Computed values

[SevenNet-l3i5 (machine-learned potential)] RuCo4NiGa2 [R-3m]: E_form = -0.06 eV/atom
[DFT-LDA] BCFeHf [P4/nmm, no. 129], ε_biax = +4.5% in the (001) plane (remark: not the ground state): density of states within about 0.2 eV of the Fermi energy = 0.464 states/eV per atom, spin polarisation of the electronic states near the Fermi level = -60.44 %, maximum local spin moment = 1.226 Bohr magnetons
[MACE-MPA-0+D3(BJ) (machine-learned potential)] BrLiO2 [P4_2/ncm, no. 138], ε_biax = -2.4% in the (001) plane: volume = 13.5 A^3/atom
[r2SCAN meta-GGA] magnesium manganese tin oxide (MgMn2SnO6) [R3, no. 146]: volume = 10.7 A^3/atom
[DFT (PBEsol)] FMg6NSi2 [Fm-3m, no. 225], ε_biax = +1.6% in the (111) plane: volume = 15.9 A^3/atom
[r2SCAN meta-GGA] copper germanide (Cu5Ge) [C2/m, no. 12]: calculated band gap = 0.00 eV
[MACE-MPA-0 (machine-learned potential)] B4SbAs3 [P-43m]: VRH shear modulus G = 66.78 GPa, Young's modulus E in the Hill approximation = 176.0 GPa, elastic modulus C11 = 223.7 GPa, elastic modulus C12 = 129.5 GPa, elastic modulus C44 = 84.41 GPa, Hill-averaged Poisson ratio = 0.318
[SevenNet-0 (machine-learned potential)] VFe2C [Pna21], -1.5% uniaxial strain along [100]: volume = 9.9 A^3/atom
[PBEsol+DMFT] HfVSe3Te [Pm]: max. long-lived d moment (PM state) = 1.448 Bohr magnetons, largest instantaneous d-electron local moment = 2.166 Bohr magnetons, quasiparticle mass renormalization = 2.356
[DFT-LDA] Pd8SbP2 [C2/m], +1.5% biaxial strain in the (100) plane: density of states within about 0.4 eV of the Fermi energy = 0.416 states/eV per atom
[DFT (PBEsol)] intermetallic MnPt4Ni4 [I4/mmm, no. 139]: density of states within about 0.2 eV of the Fermi energy = 1.194 states/eV per atom, spin polarisation of the electronic states near the Fermi level = -27.40 %, maximum local spin moment = 3.221 Bohr magnetons
[TASK] hexagonal lithium peroxide: median optical transition energy = 12.69 eV
[r2SCAN+rVV10] AlGaNiPt2Ti [Pmm2, no. 25], ordered Pmm2 structure with 100% unlike-atom pairs: density of states within about 0.4 eV of the Fermi energy = 0.619 states/eV per atom
[DFT-LDA] cadmium germanide (Cd2Ge3) [C2/m, no. 12]: density of states within about 0.2 eV of the Fermi energy = 0.442 states/eV per atom
[r2SCAN meta-GGA] yttrium zirconium tantalum oxide (YZrTaO6) [P-31c, no. 163]: volume = 13.3 A^3/atom
[DFT (PBEsol)] Fe2Mg4NiRhSb4 [I222, no. 23]: calculated band gap = 0.00 eV
[optPBE-vdW] C12H12Br12 [P-1]: conduction-band effective mass = 1.91 mₑ
[HSE06 hybrid DFT] SnS2 [Fd-3m], at 3 GPa: a-axis length = 10.21 Å, density = 4.566 g/cm3, average distance from each atom to its closest neighbor = 2.542 Å, shortest center-to-vertex distance in the Sn coordination polyhedron = 2.542 Å, largest Sn–ligand distance in the first coordination shell = 2.542 Å, dilatation ΔV/V = -5.809 %; vs observed: SnS2 (α) at ambient pressure: density 4.5 g/cm³
[HSE06+D3] C6H8O5 [P2/c, no. 13], pressure: 2 GPa: a-axis length = 13.09 Å, b lattice parameter = 3.423 Å, lattice parameter c = 16.48 Å, density = 1.844 g/cm3, average distance from each atom to its closest neighbor = 1.088 Å, shortest center-to-vertex distance in the C coordination polyhedron = 1.078 Å; vs observed: C6H8O5 (P2/c): a = 13.487 Å (single crystal, 203 K, single-crystal X-ray diffraction, on the paper's own axes)
[DFT (PBEsol)] Ba3NiO4 [R-3c]: E_form = -2.23 eV/atom
[WC] calcium niobium vanadium oxide (CaNbVO6) [Cm, no. 8], shear strain of +1.5% between the [010] and [100] directions (remark: doubtful): hole conductivity effective mass (directional harmonic mean) = 3.579 mₑ
[PET-OMat-S (machine-learned potential)] intermetallic Mn3Co4Al [Cmmm, no. 65], ordered Cmmm structure with 42% unlike-atom pairs: volume = 11.5 A^3/atom
[r2SCAN meta-GGA] zirconium aluminum chromium oxide (Zr6AlCrO2) [Amm2, no. 38]: largest Zr–ligand distance in the first coordination shell = 2.368 Å
[r2SCAN meta-GGA] FK3Se [Pm-3m, no. 221], using the K3TeF cell parameters: bulk modulus = 17 GPa
[optB88-vdW] selenium dioxide (SeO2) [P4_2/mbc, no. 135]: volume = 15.1 A^3/atom; vs observed: volume 14.65 Å³/atom (173 K, diffraction)
[HSE06 hybrid DFT] scandium niobate (ScNbO4) [P-4m2, no. 115]: calculated band gap = 3.31 eV; vs observed: ScNbO4 (monoclinic wolframite-type, P2/c): band gap 4.8 eV (powder, UV-vis diffuse reflectance)
[DFT-LDA] KO8P3 [C2/m, no. 12]: hole conductivity effective mass (directional harmonic mean) = 1.868 mₑ
[HSE06 hybrid DFT] intermetallic CaMg6La [P-6m2, no. 187]: calculated band gap = 0.00 eV
[AM05] TiVCSi [P-3m1], -1.6% uniaxial strain along [0001]: volume = 11.7 A^3/atom
[DFT-LDA] AsB4NP2 [Pm, no. 6] (remark: doubtful: it includes the strain energy of another functional's geometry): E_form = -0.27 eV/atom
[PET-OMat-S (machine-learned potential)] NSiZr3 [Cmcm, no. 63]: volume = 16.6 A^3/atom
[DFT (PBEsol)] hafnium iron nitride (Hf2FeN) [P6_3/mmc, no. 194]: bulk modulus = 188 GPa